[MACE-MPA-0 (machine-learned potential)] MnCoGe (space group P63/mmc), -0.75% uniaxial strain along [11-20]: volume = 12.6 Å³ per atom
[PET-OMat-S (machine-learned potential)] orthorhombic TlHg2CsTe4 (space group I222, orthorhombic): volume = 45.1 Å³ per atom
[HSE06] monoclinic Al2PbO4 (space group P21/m, monoclinic): volume = 11.9 Å³ per atom; vs measured: Al2PbO4 (P1): volume 14.14 Å³/atom (diffraction)
[PET-OMat-S (machine-learned potential)] tetragonal PtAg2Ti (space group P4/mmm, tetragonal): volume = 16.9 Å³ per atom